Q: What does DFT (PBE) give for hexagonal HfSi [#194]?
A: The formation energy is -0.15 eV per atom.
In experiments on HfSi (Pnma), the formation enthalpy is -34 kcal/mol, or -0.737 eV/atom (298 K, listed as formation energy).

Task: estimate the DFT (PBE) result for orthorhombic Ba$_2$ScNbO$_6$ [#25].
Answer: formation energy -3.07 eV per atom

Q: What does DFT-LDA give for WZ InP?
A: The formation energy is -0.21 eV per atom.
Experimentally, InP (F-43m) has a formation enthalpy of -75 kJ/mol (298 K, thermochemical tables).

Task: estimate the PET-OMat-S (machine-learned potential) result for hexagonal BN [#194] (NiAs-type starting geometry) (remark: doubtful: it includes the strain energy of another functional's geometry).
Answer: formation energy 0.54 eV per atom
In experiments on BN (phase not stated), the formation enthalpy is -254.4 kJ/mol (298 K).

Task: estimate the PBE+U result for rhombohedral MgLa$_2$VO$_6$ [#148].
Answer: formation energy -3.38 eV per atom

Q: What does DFT (PBEsol) give for trigonal ZrNb$_4$CrN$_6$ [#156]?
A: The formation energy is -1.22 eV per atom.

Task: estimate the DFT (PBE) result for hexagonal Li$_6$CS [#187].
Answer: formation energy -0.31 eV per atom

Task: estimate the SevenNet-0+D3(BJ) (machine-learned potential) result for tetragonal LiLuO$_2$ [#141].
Answer: formation energy -3.16 eV per atom

Task: estimate the PET-MAD-S 1.6 (machine-learned potential) result for orthorhombic ScB$_2$N$_3$ [#63] (remark: doubtful: it includes the strain energy of another functional's geometry).
Answer: formation energy -1.03 eV per atom

Q: What does SevenNet-0 (machine-learned potential) give for tetragonal NaSn$_2$ [#139]?
A: The formation energy is -0.15 eV per atom.
Experiment gives NaSn2 (C2/m) a formation enthalpy of -62.75 kJ/mol (298 K, acid solution calorimetry).

Task: estimate the DFT (PBE) result for trigonal TaSiCSn [#156] (remark: doubtful: it includes the strain energy of another functional's geometry).
Answer: formation energy 0.64 eV per atom

Q: What does DFT (PBEsol) give for LiAg7O4 [R-3m]?
A: The formation energy is -0.29 eV per atom.

Q: What does PET-MAD-S 1.6 (machine-learned potential) give for rhombohedral NaIF$_2$ [#166]?
A: The formation energy is -1.82 eV per atom.

Q: What does PET-OMat-S (machine-learned potential) give for rhombohedral WCoNiPdSi$_8$ [#160]?
A: The formation energy is -0.20 eV per atom.

Q: What does PBE+D3(BJ) give for GeSiP2Cl2 [Pmm2]?
A: The formation energy is -0.03 eV per atom.

Q: What does r2SCAN+rVV10 give for tetragonal PbOS [#129]?
A: The formation energy is -0.39 eV per atom.

Q: What does revTPSS give for cubic InAlO$_3$ [#221]?
A: The formation energy is -1.95 eV per atom.

Task: estimate the PBE+D4 result for rhombohedral Al$_2$CS [#160] (remark: doubtful: it includes the strain energy of another functional's geometry).
Answer: formation energy -0.55 eV per atom

Q: What does PET-OMat-S (machine-learned potential) give for γ-In$_2$Se$_3$?
A: The formation energy is -0.54 eV per atom.
When In2Se3 (phase not stated) is measured, the formation enthalpy is -82.2 kcal/mol (298 K, combustion calorimetry).

Q: What does DFT (PBEsol) give for trigonal Ga$_6$PAs$_5$ [#156]?
A: The formation energy is -0.32 eV per atom.

Task: estimate the LAK result for monoclinic Pb$_3$Ti$_2$SnO$_9$ [#6].
Answer: formation energy -2.36 eV per atom

Q: What does MS2 give for MoReS2Te2 [P-6m2] (remark: doubtful: it includes the strain energy of another functional's geometry)?
A: The formation energy is -0.33 eV per atom.

Task: estimate the PBE+U result for rhombohedral V$_3$Mn$_3$O$_8$ [#166].
Answer: formation energy -2.32 eV per atom

Q: What does PET-OMAD-S (machine-learned potential) give for rhombohedral BeHg$_2$Zn$_2$Te$_5$ [#160]?
A: The formation energy is -0.24 eV per atom.

Q: What does DFT (PBE) give for monoclinic Pb$_2$OF$_5$ [#12] (remark: doubtful: it includes the strain energy of another functional's geometry)?
A: The formation energy is -1.81 eV per atom.

Task: estimate the LAK result for orthorhombic Pb$_2$HfTiO$_6$ [#25] (remark: doubtful: it includes the strain energy of another functional's geometry).
Answer: formation energy -2.81 eV per atom

Task: estimate the rSCAN result for orthorhombic MnRu$_3$ [#47] (remark: doubtful).
Answer: formation energy 0.07 eV per atom

Q: What does DFT (PBE) give for CsKTeCl6 [F-43m]?
A: The formation energy is -1.34 eV per atom.

Q: What does WC give for tetragonal InLiS [#123]?
A: The formation energy is -0.58 eV per atom.

Q: What does DFT (PBE) give for CaZrGa2Pb2 [Amm2]?
A: The formation energy is -0.24 eV per atom.

Task: estimate the PET-OMat-S (machine-learned potential) result for orthorhombic BiSbSeTe$_2$ [#44].
Answer: formation energy -0.05 eV per atom

Q: What does PET-MAD-S 1.6 (machine-learned potential) give for an atomically thin sheet of GeSb$_2$Te$_4$ (remark: doubtful: it includes the strain energy of another functional's geometry)?
A: The formation energy is -0.09 eV per atom.